Simulation summary

Ga$_{2}$AlP$_{2}$As [P3m1], -3.6% (0001) biaxial strain by DFT-PBE => lattice constant a 3.805 Å, lattice constant c 19.67 Å, density 4.083 g/cm³, mean distance to the nearest neighbour 2.361 Å, shortest distance from Al to its first shell of neighbours 2.350 Å, longest distance from Al to its first shell of neighbours 2.468 Å
rock-salt ScS [Fm-3m] by MACE-MPA-0 (machine-learned potential) (remark: without LO-TO splitting) => top optical phonon 283 cm-1
Hf3Nb2C5 [R-3m], +2.4% biaxial strain in the (0001) plane by MACE-MPA-0 (machine-learned potential) => volume 12 Å³/atom
Al$_{5}$P$_{3}$As$_{2}$ [R3m] by GFN1-xTB (tight binding) (remark: without LO-TO splitting) => top optical phonon 426 cm-1
hexagonal Gd$_{2}$O$_{3}$ [P$\bar{3}$m1] by DFT-r2SCAN => volume 14 Å³/atom; vs lab value: Gd2O3 (Ia-3): volume 15.80 Å³/atom (293 K, diffraction)
W$_{2}$Se$_{3}$S [Cm] by HSE06@PBE => calculated band gap 1.4 eV
B$_{5}$P$_{3}$As$_{2}$ [R3m], +3% (0001) biaxial strain by DFT-PBEsol => mean electron mass 0.36 m_e
ScSbSeTe2 [R3m], -3% biaxial strain in the (0001) plane, other dimensions held by r2SCAN+rVV10 (remark: doubtful) => density of states within about 0.2 eV of the Fermi level 0.029 states/eV per atom
HfTiSi$_{2}$ [P2$_{1}$/m] by DFT-PBEsol => density of states within about 0.2 eV of the Fermi level 0.269 states/eV per atom
Be$_{3}$VO$_{4}$ [Pm$\bar{3}$m] by DFT-r2SCAN => largest spin moment on one atom 1.954 μB
GeBiSbTe4 [R3m] by DFT-HSE06 (remark: doubtful: the step to a band edge, which was taken from another method's bands, may not hold here) => calculated smallest direct gap 0.382 eV; vs lab value: GeBiSbTe4 (trigonal, R-3m): band gap 0.2 eV
AgTaO3 [Pm-3m] by DFT-PBEsol => lowest optical phonon at the zone centre (negative if imaginary) 37.17 cm⁻¹, mean electronic relative permittivity 6.747, long-wavelength refractive index (mean over directions) 2.598, birefringence (extraordinary less ordinary index) 0.000
AlPN$_{2}$, ultrathin sheet, in-plane ε$_{xx}$ = ε$_{yy}$ = +0.8% by DFT-HSE06 => ionization energy 6.6 eV
PbTe [P6$_{3}$/mmc] by DFT-PBE => energy relative to the rocksalt structure 36.03 meV/atom
Co3Ni [P2/m], +0.5% uniaxial strain along [001] by DFT-PBEsol => volume 10 Å³/atom
YSc$_{2}$N$_{3}$ [P2$_{1}$/m] by r2SCAN+SOC => volume 12 Å³/atom